Q: What does PBEsol give for CaBaLi₂Sb₂ (P-3m1, trigonal)?
A: The arithmetic mean of the Voigt and Reuss shear moduli is 29.19 GPa, the Young's modulus (Voigt–Reuss–Hill average) is 69.19 GPa, the elastic constant C11 is 81.24 GPa, the elastic constant C12 is 15.70 GPa and the elastic constant C13 is 18.79 GPa.

Q: What does PBE0+SOC give for Hg₄CdSe₅ (I-4m2, tetragonal)?
A: The calculated minimum direct band gap is 0.496 eV.

Q: What does r²SCAN give for 8H-zinc sulfide (under biaxial strain of +1.6% in the (11-20) plane)?
A: The total (electronic + ionic) dielectric constant is 8.8.
In the lab, unstrained ZnS (zincblende, F-43m) shows a static permittivity of 8.1.

Q: What does PET-MAD-S 1.6 (machine-learned potential) give for Al₂ZnCuLa (I-4m2, tetragonal) (remark: without LO-TO splitting)?
A: The highest optical phonon frequency at Γ is 326 1/cm.

Q: What does PBEsol give for Hg₃ZnSeTe₃ (R3m, rhombohedral)?
A: The elastic constant C44 is 12.60 GPa, the Poisson's ratio (Hill) is 0.347, the vL (polycrystal) is 2.967 km/s, the polycrystalline shear wave velocity is 1.435 km/s and the Debye characteristic temperature from elastic data is 152.4 K.

Q: What does HSE06 give for ZnNi₂Sb (Fm-3m, cubic)?
A: The formation enthalpy is -0.22 eV atom⁻¹.

Task: estimate the PBEsol+DMFT result for Cu3Au-type Mn₃Ge (under biaxial strain of +2% in the (001) plane).
Answer: long-time d-shell moment in the paramagnet (maximum over sites) 3.029 Bohr magnetons and instantaneous d-shell moment (maximum over sites) 3.329 Bohr magnetons

Task: estimate the LDA result for SnNi₂Ag (P4/mmm, tetragonal).
Answer: calculated bandgap 0.00 eV

Task: estimate the LDA result for AgCsC₂ (P4/mmm, tetragonal).
Answer: lowest optical phonon frequency at Γ (imaginary shown as negative) 23.70 1/cm

Q: What does vdW-DF-cx give for tetragonal perovskite potassium niobate?
A: The atomic volume is 12.9 Å³/atom.
When it is measured, the volume is 12.98 Å³/atom (diffraction).

Task: estimate the PBEsol result for NbSc₂Si₂ (P4/mbm, tetragonal).
Answer: formation enthalpy -0.74 eV atom⁻¹

Task: estimate the r2SCAN+D3(BJ) result for Mo₂Ta₂S₇Se (P3m1, trigonal).
Answer: cell length a 3.263 Å, length of lattice vector c 24.75 Å, mass per unit volume 6.237 g/cc and mean nearest-neighbor separation 2.444 Å